Relaxed structures from a DFT study of Mo on Cd's site in CdTe (F-43m)

They can include metastable forms and reference structures, such as a clean host or a free molecule. Learned potentials proposed many of the starting structures, and made any amorphous part.

A periodic cell (Cd26MoTe27, charge -4), relaxed in DD-RSH-CAM:
54
Lattice="9.7754 0 -9.7754 0 9.7754 -9.7754 9.7754 9.7754 0" pbc="T T T"
Cd 16.404 16.389 -19.448
Te 18.153 18.2 -18.194
Te 14.658 14.676 -17.961
Te 11.464 11.269 -17.852
Cd 19.409 16.389 -16.443
Cd 16.389 19.424 -16.391
Cd 9.819 12.949 -16.314
Cd 16.292 13.086 -16.296
Cd 13.042 16.284 -16.288
Te 11.369 8.079 -14.675
Te 8.122 11.369 -14.671
Te 14.646 11.455 -14.679
Te 11.374 14.673 -14.672
Te 17.951 14.676 -14.665
Te 14.663 17.942 -14.662
Cd 9.787 9.765 -13.055
Cd 12.98 6.472 -13.011
Cd 6.518 13.026 -13.026
Cd 13.033 13.087 -13.03
Cd 16.283 16.275 -13.036
Cd 9.877 16.382 -12.931
Cd 12.927 19.424 -12.942
Te 17.864 11.203 -11.472
Te 11.373 4.786 -11.403
Te 8.152 8.135 -11.394
Te 14.645 8.083 -11.407
Te 4.868 11.37 -11.427
Te 11.402 11.406 -11.409
Te 8.136 14.674 -11.415
Te 14.656 14.678 -11.363
Te 11.125 18.198 -11.178
Cd 16.319 12.918 -9.873
Cd 12.874 16.393 -9.911
Mo 9.779 0.379 -9.77
Cd 9.771 6.459 -9.778
Cd 6.488 9.771 -9.765
Cd 13.054 9.767 -9.795
Cd 9.774 13.078 -9.776
Cd 3.228 12.947 -9.721
Te 8.144 4.786 -8.178
Te 4.869 8.086 -8.179
Te 11.393 8.129 -8.163
Te 8.139 11.406 -8.151
Te 14.674 11.366 -8.137
Te 11.406 14.674 -8.139
Cd 6.533 6.473 -6.576
Cd 9.756 9.763 -6.505
Cd 13.023 13.014 -6.533
Cd 3.317 9.695 -6.449
Te 4.88 4.873 -4.895
Te 8.144 8.08 -4.912
Te 11.413 11.365 -4.887
Cd 6.425 9.706 -3.356
Cd 9.686 12.921 -3.24

A periodic cell (Cd26MoTe27, charge -4, net moment 2 μB), relaxed in DD-RSH-CAM:
54
Lattice="9.7754 0 -9.7754 0 9.7754 -9.7754 9.7754 9.7754 0" pbc="T T T"
Cd 16.354 16.347 -19.514
Te 18.157 18.002 -18.176
Te 14.681 14.71 -17.936
Te 11.544 11.465 -17.774
Cd 19.488 16.338 -16.378
Cd 16.425 19.327 -16.42
Cd 16.276 13.05 -16.302
Cd 13.058 16.312 -16.27
Cd 9.786 13.008 -16.249
Te 11.378 8.109 -14.655
Te 8.101 11.368 -14.699
Te 14.653 11.411 -14.671
Te 17.923 14.698 -14.686
Te 14.663 17.971 -14.663
Te 11.396 14.711 -14.643
Cd 9.755 9.793 -13.061
Cd 16.266 16.312 -13.056
Cd 6.52 13.012 -13.026
Cd 13.027 13.052 -13.044
Cd 9.807 16.344 -12.978
Cd 12.898 19.326 -12.908
Te 17.779 11.399 -11.555
Te 4.842 11.366 -11.451
Te 11.371 4.798 -11.399
Te 8.15 8.142 -11.398
Te 14.63 8.094 -11.401
Te 11.402 11.398 -11.412
Te 8.135 14.667 -11.414
Te 14.641 14.698 -11.395
Te 11.141 18.003 -11.174
Mo 9.785 0.483 -9.764
Cd 9.768 6.475 -9.782
Cd 6.483 9.794 -9.797
Cd 13.039 9.78 -9.777
Cd 3.294 13.002 -9.761
Cd 9.767 13.045 -9.782
Cd 16.25 12.967 -9.818
Cd 12.938 16.341 -9.842
Te 8.15 4.798 -8.179
Te 4.887 8.11 -8.176
Te 11.399 8.128 -8.153
Te 8.134 11.398 -8.15
Te 14.692 11.347 -8.116
Te 11.413 14.654 -8.136
Cd 6.522 6.451 -6.576
Cd 3.294 9.698 -6.478
Cd 9.77 9.778 -6.516
Cd 13.026 12.992 -6.528
Te 4.88 4.865 -4.895
Te 8.145 8.091 -4.928
Te 11.432 11.348 -4.866
Cd 6.439 9.673 -3.339
Cd 9.737 12.975 -3.309
Cd 3.206 6.451 -3.245

A periodic cell (Cd26MoTe27), relaxed in DD-RSH-CAM:
54
Lattice="9.7754 0 -9.7754 0 9.7754 -9.7754 9.7754 9.7754 0" pbc="T T T"
Cd 13.016 13.031 -19.527
Cd 16.318 16.326 -19.537
Te 11.327 11.322 -17.994
Te 18.006 18 -17.984
Te 14.673 14.668 -17.922
Cd 9.784 6.55 -16.293
Cd 6.542 9.783 -16.306
Cd 13.032 9.808 -16.293
Cd 16.309 13.054 -16.284
Cd 13.045 16.306 -16.28
Te 11.417 8.158 -14.656
Te 8.149 11.41 -14.659
Te 11.403 14.662 -14.659
Te 17.946 14.665 -14.651
Te 14.669 17.943 -14.655
Te 14.679 11.416 -14.65
Cd 9.782 3.247 -12.999
Cd 6.518 6.524 -13.031
Cd 13.045 6.531 -13.027
Cd 3.249 9.787 -13.003
Cd 9.777 9.789 -13.029
Cd 16.321 9.795 -13.007
Cd 13.041 13.051 -13.02
Cd 9.796 16.321 -13.011
Te 11.413 4.893 -11.397
Te 8.147 8.148 -11.402
Te 14.672 8.153 -11.398
Te 4.89 11.414 -11.392
Te 11.408 11.407 -11.399
Te 8.155 14.672 -11.398
Te 14.67 14.664 -11.382
Te 18.017 11.32 -11.31
Te 11.343 17.999 -11.32
Cd 6.549 3.246 -9.776
Cd 9.778 6.53 -9.771
Cd 3.256 6.55 -9.766
Cd 6.522 9.79 -9.771
Cd 13.036 9.787 -9.768
Cd 9.782 13.048 -9.767
Mo 9.784 19.526 -9.768
Te 8.148 4.892 -8.14
Te 11.409 8.144 -8.139
Te 4.894 8.158 -8.133
Te 8.152 11.406 -8.14
Te 14.669 11.406 -8.145
Te 11.409 14.669 -8.141
Cd 3.264 3.27 -6.512
Cd 9.783 3.253 -6.532
Cd 6.524 6.532 -6.506
Cd 9.782 9.787 -6.51
Te 4.892 4.89 -4.883
Te 8.155 8.149 -4.877
Te 11.409 11.405 -4.881
Cd 6.523 3.276 -3.248

A periodic cell (Cd26MoTe27, net moment 4 μB), relaxed in DD-RSH-CAM:
54
Lattice="9.7754 0 -9.7754 0 9.7754 -9.7754 9.7754 9.7754 0" pbc="T T T"
Te 17.999 17.899 -17.968
Te 11.4 11.414 -17.913
Te 14.676 14.677 -17.911
Cd 6.56 9.774 -16.319
Cd 13.038 9.812 -16.285
Cd 16.304 13.047 -16.283
Cd 13.046 16.315 -16.28
Te 11.418 8.157 -14.656
Te 8.152 11.404 -14.671
Te 14.675 11.411 -14.653
Te 11.417 14.673 -14.654
Te 17.928 14.676 -14.657
Te 14.669 17.956 -14.655
Cd 9.783 3.284 -13.025
Cd 6.519 6.536 -13.03
Cd 13.045 6.535 -13.024
Cd 3.232 9.776 -12.988
Cd 9.78 9.79 -13.03
Cd 16.31 9.803 -13.019
Cd 13.043 13.045 -13.023
Te 11.414 4.894 -11.396
Te 8.149 8.153 -11.4
Te 14.677 8.155 -11.398
Te 4.875 11.405 -11.39
Te 11.408 11.406 -11.398
Te 17.938 11.418 -11.399
Te 8.143 14.651 -11.407
Te 14.666 14.676 -11.396
Te 11.348 17.898 -11.337
Cd 6.53 3.278 -9.775
Cd 13.034 3.282 -9.751
Cd 9.78 6.532 -9.769
Mo 0.006 9.773 -9.77
Cd 6.52 9.79 -9.768
Cd 13.042 9.787 -9.768
Cd 9.783 13.047 -9.767
Cd 3.273 6.524 -9.747
Te 8.149 4.893 -8.139
Te 11.411 8.15 -8.139
Te 4.89 8.158 -8.133
Te 8.154 11.406 -8.14
Te 14.685 11.399 -8.146
Te 11.422 14.648 -8.129
Cd 3.275 3.254 -6.503
Cd 9.787 3.284 -6.509
Cd 0.031 6.52 -6.495
Cd 6.524 6.536 -6.508
Cd 9.783 9.788 -6.506
Te 4.893 4.89 -4.882
Te 8.152 8.152 -4.876
Te 11.409 11.4 -4.867
Cd 6.515 3.259 -3.255
Cd 9.772 6.517 -3.259
Cd 6.524 6.525 -0.003

A periodic cell (Cd26MoTe27, charge -1, net moment 1 μB), relaxed in DD-RSH-CAM:
54
Lattice="9.7754 0 -9.7754 0 9.7754 -9.7754 9.7754 9.7754 0" pbc="T T T"
Cd 13.024 13.016 -19.493
Cd 16.347 16.352 -19.515
Te 18.048 18.03 -18.051
Te 11.413 11.348 -17.901
Te 14.678 14.691 -17.928
Cd 16.36 19.502 -16.352
Cd 9.745 6.59 -16.336
Cd 13.058 9.793 -16.261
Cd 9.814 13.018 -16.296
Cd 16.305 13.076 -16.287
Cd 13.056 16.315 -16.273
Te 11.409 8.142 -14.651
Te 8.14 11.403 -14.671
Te 14.668 11.442 -14.658
Te 11.402 14.685 -14.656
Te 17.942 14.695 -14.664
Te 14.667 17.966 -14.655
Cd 6.508 6.537 -13.038
Cd 13.019 6.51 -13.011
Cd 9.779 9.798 -13.036
Cd 6.52 13.038 -13.024
Cd 19.504 13.007 -13.011
Cd 13.04 13.076 -13.021
Cd 9.822 16.347 -12.989
Cd 12.974 19.505 -12.96
Te 11.397 4.851 -11.392
Te 14.659 8.136 -11.403
Te 8.15 8.151 -11.396
Te 17.934 11.307 -11.408
Te 4.876 11.405 -11.401
Te 11.409 11.417 -11.397
Te 8.147 14.671 -11.41
Te 14.659 14.693 -11.378
Te 11.265 18.036 -11.281
Mo 9.79 0.141 -9.756
Cd 9.779 6.51 -9.768
Cd 6.512 9.797 -9.764
Cd 13.05 9.794 -9.768
Cd 16.321 12.997 -9.833
Cd 9.783 13.074 -9.764
Cd 12.98 16.371 -9.809
Te 8.15 4.851 -8.157
Te 4.892 8.142 -8.138
Te 11.406 8.148 -8.143
Te 8.155 11.415 -8.137
Te 14.681 11.406 -8.138
Te 11.417 14.679 -8.131
Cd 3.264 3.265 -6.511
Cd 6.537 6.512 -6.532
Cd 9.783 9.793 -6.494
Te 4.893 4.892 -4.881
Te 8.149 8.131 -4.891
Te 11.415 11.407 -4.868
Cd 6.499 9.779 -3.281

A periodic cell (Cd26MoTe27, charge -1, net moment 5 μB), relaxed in DD-RSH-CAM:
54
Lattice="9.7754 0 -9.7754 0 9.7754 -9.7754 9.7754 9.7754 0" pbc="T T T"
Cd 13.032 13.032 -19.499
Cd 16.327 16.337 -19.523
Te 11.441 11.419 -17.879
Te 14.677 14.686 -17.926
Te 17.942 17.944 -17.935
Cd 9.754 6.567 -16.313
Cd 13.044 9.808 -16.277
Cd 9.817 13.032 -16.29
Cd 16.298 13.069 -16.282
Cd 13.047 16.31 -16.28
Cd 16.323 19.532 -16.314
Te 11.415 8.144 -14.659
Te 8.146 11.408 -14.667
Te 14.67 11.425 -14.656
Te 11.402 14.683 -14.654
Te 17.936 14.688 -14.662
Te 14.666 17.947 -14.656
Cd 6.516 6.536 -13.031
Cd 13.02 6.514 -13.013
Cd 9.783 9.793 -13.039
Cd 16.291 9.796 -13.037
Cd 6.523 13.038 -13.022
Cd 19.512 13.027 -13.022
Cd 13.043 13.068 -13.028
Cd 9.809 16.334 -13.004
Cd 13.011 19.535 -12.999
Te 11.405 4.859 -11.398
Te 14.668 8.139 -11.408
Te 8.155 8.154 -11.392
Te 4.88 11.41 -11.397
Te 11.41 11.415 -11.399
Te 17.895 11.405 -11.436
Te 8.147 14.679 -11.406
Te 14.66 14.687 -11.387
Te 11.386 17.946 -11.385
Mo 9.785 0.101 -9.762
Cd 9.78 6.506 -9.768
Cd 3.233 6.568 -9.796
Cd 6.509 9.793 -9.762
Cd 13.052 9.788 -9.773
Cd 16.305 13.023 -9.819
Cd 9.782 13.072 -9.767
Te 8.148 4.858 -8.147
Te 4.886 8.144 -8.133
Te 11.404 8.149 -8.146
Te 8.152 11.415 -8.138
Te 14.676 11.408 -8.142
Te 11.413 14.683 -8.135
Cd 3.262 3.265 -6.515
Cd 6.534 6.514 -6.531
Cd 9.778 9.788 -6.495
Te 4.891 4.889 -4.882
Te 8.143 8.136 -4.883
Te 11.41 11.409 -4.874

A periodic cell (Cd26MoTe27, charge +1, net moment 3 μB), relaxed in HSE06:
54
Lattice="9.7754 0 -9.7754 0 9.7754 -9.7754 9.7754 9.7754 0" pbc="T T T"
Te 18.041 18.053 -18.008
Te 11.418 11.257 -17.887
Te 14.667 14.684 -17.941
Cd 9.768 13.017 -16.272
Te 14.64 11.459 -14.682
Te 11.387 14.682 -14.658
Te 17.913 14.688 -14.685
Te 14.653 17.937 -14.67
Te 11.425 8.116 -14.602
Te 8.164 11.393 -14.627
Cd 6.51 6.538 -13.033
Cd 9.788 9.77 -12.998
Cd 6.53 13.051 -13.004
Cd 13.004 13.06 -13.017
Te 17.872 11.257 -11.476
Te 11.377 4.826 -11.381
Te 8.145 8.131 -11.397
Te 14.648 8.129 -11.408
Te 4.899 11.393 -11.387
Te 11.411 11.404 -11.393
Te 8.165 14.674 -11.384
Te 14.638 14.69 -11.403
Te 11.289 18.053 -11.312
Mo 9.754 0.144 -9.797
Cd 9.779 6.522 -9.775
Cd 16.322 6.564 -9.782
Cd 6.533 9.772 -9.766
Cd 13.032 9.777 -9.777
Cd 3.26 13.009 -9.762
Cd 9.784 13.033 -9.767
Cd 16.278 13.029 -9.805
Cd 3.236 6.563 -9.742
Te 8.169 4.828 -8.179
Te 11.405 8.139 -8.156
Te 8.145 11.407 -8.15
Te 14.665 11.4 -8.16
Te 4.918 8.123 -8.135
Te 11.406 14.666 -8.144
Cd 6.519 0.056 -6.497
Cd 3.277 3.27 -6.517
Cd 0.052 6.549 -6.506
Cd 6.541 6.455 -6.542
Cd 13.025 6.525 -6.524
Cd 9.775 9.78 -6.545
Cd 6.524 13.059 -6.546
Cd 3.325 9.691 -6.432
Te 4.904 4.866 -4.877
Te 8.137 8.129 -4.936
Te 11.392 11.404 -4.911
Cd 6.404 9.7 -3.386
Cd 3.259 0.059 -3.268
Cd 9.74 6.555 -3.256
Cd 9.764 13.039 -3.294
Cd 3.264 6.449 -3.213

A periodic cell (Cd26MoTe27, charge +1, net moment 3 μB), relaxed in DD-RSH-CAM:
54
Lattice="9.7754 0 -9.7754 0 9.7754 -9.7754 9.7754 9.7754 0" pbc="T T T"
Cd 16.343 16.344 -19.53
Te 14.657 14.683 -17.955
Te 18.067 18.058 -17.996
Te 11.395 11.232 -17.899
Cd 9.763 13.001 -16.282
Te 14.615 11.469 -14.706
Te 11.371 14.682 -14.665
Te 17.904 14.702 -14.698
Te 14.645 17.939 -14.672
Te 11.439 8.102 -14.574
Te 8.164 11.393 -14.616
Cd 6.503 6.543 -13.037
Cd 9.79 9.766 -12.994
Cd 6.537 13.056 -12.991
Cd 12.993 13.066 -13.018
Te 17.852 11.281 -11.51
Te 11.372 4.819 -11.378
Te 8.142 8.13 -11.398
Te 14.673 8.132 -11.396
Te 4.897 11.392 -11.385
Te 11.417 11.401 -11.388
Te 8.173 14.679 -11.37
Te 14.622 14.705 -11.406
Te 11.276 18.063 -11.299
Mo 9.718 0.169 -9.824
Cd 9.782 6.526 -9.776
Cd 6.531 9.771 -9.765
Cd 13.044 9.777 -9.773
Cd 3.24 12.989 -9.759
Cd 9.789 13.03 -9.764
Cd 16.276 13.04 -9.826
Cd 3.224 6.568 -9.731
Te 8.174 4.82 -8.19
Te 11.41 8.143 -8.158
Te 14.688 11.398 -8.16
Te 4.924 8.117 -8.131
Te 8.145 11.408 -8.149
Te 11.418 14.652 -8.133
Cd 6.518 13.066 -6.558
Cd 6.53 0.046 -6.49
Cd 3.301 3.253 -6.514
Cd 6.554 6.447 -6.54
Cd 0.08 6.54 -6.495
Cd 13.022 6.518 -6.527
Cd 9.78 9.784 -6.546
Cd 3.307 9.674 -6.44
Te 4.913 4.865 -4.872
Te 8.142 8.132 -4.938
Te 11.395 11.409 -4.909
Cd 6.384 9.706 -3.417
Cd 3.25 0.057 -3.261
Cd 9.761 13.055 -3.309
Cd 3.29 6.442 -3.184
Cd 9.742 6.559 -3.249
